[TPSS] orthorhombic TiNbGe2Si2 (No. 22): calculated energy band gap = 0.0 eV
[r2SCAN+D4] orthorhombic BiInS2Te (No. 44), at 4 GPa: calculated energy band gap = 0.7 eV
[TPSS] fluorite-type germanium dioxide: calculated energy band gap = 0.0 eV [experimental value: GeO2 (rutile, P42/mnm): band gap 4.6 eV (single crystal, spectroscopic ellipsometry)]
[rVV10] cubic platinum silicide (No. 216): calculated energy band gap = 0.0 eV [experimental value: PtSi (phase not stated): band gap 0 eV (metallic, no gap)]
[PBEsol+D3(BJ)] α-cristobalite silica: calculated energy band gap = 5.5 eV [experimental value: SiO2 (phase not stated): band gap 9.1 eV (298 K)]
[DFT (PBE)] SrTiO2Se (Pmm2), at 7.5 GPa: calculated energy band gap = 1.1 eV
[HSE06@PBE] zinc-blende ZnS (No. 216), +0.5% biaxial strain in the (001) plane: calculated energy band gap = 3.4 eV [experimental value: unstrained ZnS (zincblende, F-43m): band gap 3.66 eV (300 K, direct)]
[HSE06 hybrid DFT] hexagonal KZnSb (No. 186): calculated energy band gap = 0.9 eV
[PBE+D4] InGaSSe, sheet: calculated energy band gap = 1.3 eV
[r2SCAN+D3(BJ)] trigonal InGa3S4 (No. 156): calculated energy band gap = 1.8 eV
[GW (G0W0@PBEsol)] orthorhombic InAlPAs (No. 25): calculated energy band gap = 1.5 eV
[PBE0@PBE] tetragonal CaMgF4 (No. 123), +1% biaxial strain in the (100) plane: calculated energy band gap = 9.0 eV